Computed values

Calculations on VSi5C6 (space group P3m1, #156) (antiferromagnetic order between adjacent (0001) planes) with LDA yield a computed bandgap of 0.00 eV.
With LDA, we obtain for NaGaSe2 (space group P-6m2) a computed bandgap of 0.00 eV.
Calculations on rock-salt tin monoarsenide (at 3 gigapascals) with PBEsol yield a D(E) averaged from about 0.2 eV below to about 0.2 eV above E_F of 0.299 states/eV per atom, an average Fermi velocity of 15.53 10⁵ m/s, a free-carrier plasma energy averaged over all directions of 9.136 eV and a mean ρ_0 × λ over crystal directions of 9.026 10⁻¹⁶ Ω m².
Calculations on CsN2 (space group I4/mmm, #139) (in the unit cell of CsO2) with LDA yield a D(E) averaged from about 0.2 eV below to about 0.2 eV above E_F of 0.514 states/eV per atom and an average Fermi velocity of 4.653 10⁵ m/s.
With rVV10, we obtain for Pb2OSe (space group P-4m2, #115) a ρ of 8.475 g/cm³, a mean NN distance of 2.777 Å, a unit-cell parameter a of 4.901 Å, a lattice parameter c of 4.154 Å and an avg. NN distance at the Se site (4 neighbors) of 2.777 Å.
Calculations on MnRu3 (space group Pmmm, #47) with PBEsol (remark: doubtful: it includes the strain energy of another functional's geometry) yield a formation energy per atom of 0.12 eV per atom.
With PBE+D3(BJ), we obtain for gallium monosulfide (GaS) (space group P-6m2, #187) (biaxially strained by +1.5% in the (0001) plane) an E(ε) − E(0) of 3.655 meV per atom and an avg. in-plane stress (+ = tension) of 1.913 GPa.
Calculations on cubic cesium lead trifluoride (space group Pm-3m, #221) (biaxially strained by -2% in the (001) plane) with MACE-MPA-0 (machine-learned potential) yield a volume per atom of 22.9 Å3/atom. When unstrained CsPbF3 (Pm-3m) is measured, the volume is 21.77 Å³/atom (diffraction).
With PET-OMat-S (machine-learned potential), we obtain for a sheet of Bi2Te2S (uniaxially strained by +1.2% along a shortest lattice vector) (remark: without LO-TO splitting) a top zone-centre optical mode of 222 cm^-1.
Calculations on Ti2GeO6 (space group C2, #5) with vdW-DF2 yield a K_0 of 19 GPa.
With HSE06, we obtain for YAlIn2N4 (space group Pmm2, #25) a computed bandgap of 1.28 eV.
With rev-vdW-DF2, we obtain for Cd2GaTaAs4 (space group Pmm2, #25) a formation energy per atom of 0.01 eV per atom.
With PBE, we obtain for PbTiS3 (space group Amm2, #38) a unit-cell parameter a of 4.689 Å, a b-axis lattice constant of 6.802 Å, a lattice parameter c of 7.420 Å, a ρ of 4.929 g/cm³ and a mean NN distance of 2.377 Å. In the lab, PbTiS3 (tetragonal) shows a density of 5.6 g/cm³ (experimental density).
Calculations on Be3NF3 (space group Pm-3m, #221) with PBE yield a volume per atom of 7.1 Å3/atom.
With PBEsol, we obtain for RhPtAl2 (space group P4/mmm, #123) a unit-cell parameter a of 3.091 Å, a lattice parameter c of 5.751 Å, a ρ of 10.63 g/cm³ and a mean NN distance of 2.606 Å.
With r²SCAN+rVV10, we obtain for a sheet of HfSnSe2Te2 (in the unit cell of HfTiSe2Te2) (remark: doubtful) a work function Φ of 5.19 eV.
Calculations on Co3Pt2Pd (space group P4/mmm, #123) (-1.6% uniaxial strain parallel to [110]) with PBEsol yield a D(E) averaged from about 0.2 eV below to about 0.2 eV above E_F of 1.117 states/eV per atom, a spin polarisation of the electronic states near the Fermi level of -67.32 %, a maximum atom-resolved spin moment of 1.846 Bohr magnetons and a uniaxial tensile stress (negative in compression) of -3.380 GPa.
Calculations on W2SSe3 (space group P-3m1, #164) with GFN1-xTB (tight binding) yield a volume per atom of 18.4 Å3/atom.
With vdW-DF-cx, we obtain for thorium dodecaboride (ThB12) (space group Fm-3m, #225) (at 10 gigapascals) a D(E) averaged from about 0.4 eV below to about 0.4 eV above E_F of 0.126 states/eV per atom.
With RPBE, we obtain for NiAs-type chromium monoantimonide a D(E) averaged from about 0.2 eV below to about 0.2 eV above E_F of 0.500 states/eV per atom, an average Fermi velocity of 4.982 10⁵ m/s, a spin polarisation of the electronic states near the Fermi level of 36.53 % and a maximum atom-resolved spin moment of 3.261 Bohr magnetons. In the lab, CrSb (P63/mmc) shows an ordered moment of 2.7 μB (B8_1 (NiAs type), for Cr, given as 2S, below Neel point, neutron diffraction).
Calculations on antimony arsenide (SbAs) (space group R3m, #160) with r2SCAN yield a volume per atom of 26.5 Å3/atom. As measured, SbAs (R-3m) has a volume of 25.35 Å³/atom (diffraction).
Calculations on AlB7N8 (space group Imm2) with LDA (remark: doubtful) yield a reciprocal of the direction-averaged inverse hole effective mass of 1.284 m₀.
With PBEsol, we obtain for cubic perovskite caesium cadmium bromide (space group Pm-3m, #221) a ν_H of 0.301, a longitudinal sound velocity v_l (polycrystalline) of 3.130 km s⁻¹, a shear sound speed (polycrystalline) of 1.669 km s⁻¹ and a Debye temperature Θ_D from the average sound velocity of 173.3 K.
Calculations on TiTaNb5N7 (space group I4mm, #107) (at 4 gigapascals) with PBE yield a computed bandgap of 0.00 eV.